{"formula": "SmMg₂Si₂", "sg": "P4/mmm", "xc": "r2SCAN, at 300 K with vibrations", "V(300 K) from r2SCAN with phonon contributions [A^3/atom]": 20.88}
{"formula": "HfMoGe", "sg": "Pnma", "xc": "r2SCAN, at 300 K with vibrations", "V(300 K) from r2SCAN with phonon contributions [A^3/atom]": 17.20}
{"formula": "CaNi3Ga2", "sg": "P6/mmm", "xc": "r2SCAN+rVV10, at 300 K with vibrations", "V(300 K) from r2SCAN with phonon contributions [A^3/atom]": 14.81}
{"formula": "ZrSiS", "sg": "P4/nmm", "xc": "r2SCAN, at 300 K with vibrations", "V(300 K) from r2SCAN with phonon contributions [A^3/atom]": 17.27, "lab value": "volume = 16.95 Å³/atom (diffraction)"}
{"formula": "La₂Au₃Sb", "sg": "Pmm2", "xc": "r2SCAN+rVV10, at 300 K with vibrations", "V(300 K) from r2SCAN with phonon contributions [A^3/atom]": 25.59}
{"formula": "ordered Ba₀.₅Ca₀.₅O", "sg": "R3̄m", "xc": "r2SCAN, at 300 K with vibrations", "V(300 K) from r2SCAN with phonon contributions [A^3/atom]": 17.58}
{"formula": "Ca₆ZrO₈", "sg": "Fm3̄m", "xc": "r2SCAN, at 300 K with vibrations", "V(300 K) from r2SCAN with phonon contributions [A^3/atom]": 14.68}
{"formula": "Cs₄PbCl₆", "sg": "R3̄c", "xc": "r2SCAN+rVV10, at 300 K with vibrations", "V(300 K) from r2SCAN with phonon contributions [A^3/atom]": 38.18}
{"formula": "TiZn₃Ga₃", "sg": "R3̄m", "xc": "r2SCAN, at 300 K with vibrations", "V(300 K) from r2SCAN with phonon contributions [A^3/atom]": 16.71}
{"formula": "Ta₅W₄", "sg": "I4/mmm", "xc": "r2SCAN, at 300 K with vibrations", "V(300 K) from r2SCAN with phonon contributions [A^3/atom]": 17.07}
{"formula": "BaLa₂O₄", "sg": "Fd3̄m", "xc": "r2SCAN+rVV10, at 300 K with vibrations", "V(300 K) from r2SCAN with phonon contributions [A^3/atom]": 20.58}
{"formula": "Sc₄AlN₃", "sg": "P6₃/mmc", "xc": "r2SCAN, at 300 K with vibrations", "V(300 K) from r2SCAN with phonon contributions [A^3/atom]": 13.90}
{"formula": "WGeAs", "sg": "C2/m", "xc": "r2SCAN, at 300 K with vibrations", "V(300 K) from r2SCAN with phonon contributions [A^3/atom]": 16.99}
{"formula": "Ag₁₆InB₁₅Se₃₂", "sg": "I4̄", "xc": "r2SCAN, at 300 K with vibrations", "V(300 K) from r2SCAN with phonon contributions [A^3/atom]": 19.77}
{"formula": "La₆UO₁₂", "sg": "R3̄", "xc": "r2SCAN, at 300 K with vibrations", "V(300 K) from r2SCAN with phonon contributions [A^3/atom]": 16.85, "lab value": "volume = 16.62 Å³/atom (diffraction)"}
{"formula": "Cu₂ScO₄", "sg": "C2/c", "xc": "r2SCAN, at 300 K with vibrations", "V(300 K) from r2SCAN with phonon contributions [A^3/atom]": 9.98}
{"formula": "Ta2Ge", "sg": "Pnma", "xc": "r2SCAN, at 300 K with vibrations", "V(300 K) from r2SCAN with phonon contributions [A^3/atom]": 16.97}
{"formula": "V₃Ga₂N", "sg": "P4₁32", "xc": "r2SCAN+rVV10, at 300 K with vibrations", "V(300 K) from r2SCAN with phonon contributions [A^3/atom]": 11.78}
{"formula": "TiMn₂Al₅", "sg": "I4/mmm", "xc": "r2SCAN, at 300 K with vibrations", "V(300 K) from r2SCAN with phonon contributions [A^3/atom]": 14.74}
{"formula": "Y₂Cu₃Ga₅", "sg": "Ibam", "xc": "r2SCAN, at 300 K with vibrations", "V(300 K) from r2SCAN with phonon contributions [A^3/atom]": 17.34}
{"formula": "Rh₃Tl₂S₂", "sg": "R3̄m", "xc": "r2SCAN+rVV10, at 300 K with vibrations", "V(300 K) from r2SCAN with phonon contributions [A^3/atom]": 18.71}
{"formula": "Sc3TiO6", "sg": "Ia-3", "xc": "r2SCAN, at 300 K with vibrations", "V(300 K) from r2SCAN with phonon contributions [A^3/atom]": 11.77}
{"formula": "ZnAlAsS", "sg": "R3m", "xc": "r2SCAN, at 300 K with vibrations", "V(300 K) from r2SCAN with phonon contributions [A^3/atom]": 21.46}
{"formula": "HoIn", "sg": "Pm3̄m", "xc": "r2SCAN, at 300 K with vibrations", "V(300 K) from r2SCAN with phonon contributions [A^3/atom]": 26.11, "lab value": "volume = 26.88 Å³/atom (diffraction)"}
{"formula": "B2 NiAl", "xc": "r2SCAN, at 300 K with vibrations", "V(300 K) from r2SCAN with phonon contributions [A^3/atom]": 11.89, "lab value": "volume = 11.96 Å³/atom (diffraction)"}
{"formula": "Y₃HfN₄", "sg": "Cmmm", "xc": "r2SCAN, at 300 K with vibrations", "V(300 K) from r2SCAN with phonon contributions [A^3/atom]": 13.83}
{"formula": "alpha-PbO2-type SnO₂", "sg": "Pbcn", "xc": "r2SCAN, at 300 K with vibrations", "V(300 K) from r2SCAN with phonon contributions [A^3/atom]": 11.96, "lab value": "SnO2 (P42/mnm): volume = 11.92 Å³/atom (diffraction)"}
{"formula": "Zr₅Sn₃N", "sg": "P6₃/mcm", "xc": "r2SCAN, at 300 K with vibrations", "V(300 K) from r2SCAN with phonon contributions [A^3/atom]": 20.06}
{"formula": "HfIrGe", "sg": "Pnma", "xc": "r2SCAN, at 300 K with vibrations", "V(300 K) from r2SCAN with phonon contributions [A^3/atom]": 16.58}
{"formula": "ErCu6Al6", "sg": "Immm", "xc": "r2SCAN, at 300 K with vibrations", "V(300 K) from r2SCAN with phonon contributions [A^3/atom]": 14.35}
{"formula": "SrNb₈O₁₄", "sg": "Pbam", "xc": "r2SCAN, at 300 K with vibrations", "V(300 K) from r2SCAN with phonon contributions [A^3/atom]": 12.42, "lab value": "volume = 12.34 Å³/atom (diffraction)"}
{"formula": "HgBeS₂", "sg": "I4̄2d", "xc": "r2SCAN, at 300 K with vibrations", "V(300 K) from r2SCAN with phonon contributions [A^3/atom]": 19.43}